{"formula": "NiSiP2", "sg": "R3m", "xc": "WC", "density of states within about 0.4 eV of the Fermi level [states/eV per atom]": 0.399}
{"formula": "HfSnGe₂", "sg": "Pmc2₁, #26", "xc": "mBEEF", "remark": "doubtful: it includes the strain energy of another functional's geometry", "formation energy [eV per atom]": 0.08}
{"formula": "NiFe₃Co₄", "sg": "P4̄m2, #115", "xc": "MEAM (force field)", "lowest optical phonon at the zone centre (negative if imaginary) [cm⁻¹]": 142.8}
{"formula": "Zn₃Hg₂CdSe₆", "sg": "Pmm2, #25", "xc": "r²SCAN", "formation energy [eV per atom]": -0.61}
{"formula": "PbSc₃O", "sg": "Pm3̄m, #221", "xc": "HSE", "volume [Å³ per atom]": 17.7}
{"formula": "Al₂PtPdLu₄", "sg": "Pmm2, #25", "xc": "PET-OMat-S (machine-learned potential)", "shear modulus (Hill average) [GPa]": 25.54, "Young's modulus (Hill average) [GPa]": 69.15, "Poisson's ratio (Hill average)": 0.354, "longitudinal speed of sound in a polycrystal [km/s]": 3.366, "transverse speed of sound in a polycrystal [km/s]": 1.601, "elastic Debye temperature [K]": 191.4}
{"formula": "Al₂Ru", "sg": "I4/mmm, #139", "case": "uniaxial strain ε = -1% along [110]", "xc": "AM05", "energy relative to the unstrained cell [meV/atom]": 1.373, "uniaxial stress, positive in tension [GPa]": -3.163}
{"formula": "LaPdAl", "sg": "P-6m2", "xc": "MS-PBEl", "density of states within about 0.2 eV of the Fermi level [states/eV per atom]": 0.821, "mean Fermi velocity [10⁵ m/s]": 4.357}
{"formula": "NbPt2", "sg": "Fd-3m", "xc": "GGA-PBEsol", "volume [Å³ per atom]": 16.2, "measured": "NbPt2 (Immm): volume = 15.60 Å³/atom (diffraction)"}
{"formula": "Cu2SiSe3", "sg": "Cc", "xc": "LC-ωPBE", "onset of strong absorption (10 per μm) [eV]": 6.197, "reflectance at 589 nm [%]": 15.35, "refractive index at 589 nm": 2.289, "extinction coefficient at 589 nm": 0.000, "refractive index at 193 nm": 3.186, "extinction coefficient at 193 nm": 0.322}
{"formula": "Hf₃Y₄", "sg": "I4/mmm, #139", "xc": "r²SCAN", "bulk modulus [GPa]": 55}
{"formula": "Zr₃Pb₂O₈", "sg": "C2/m, #12", "xc": "HSE", "calculated band gap [eV]": 4.53}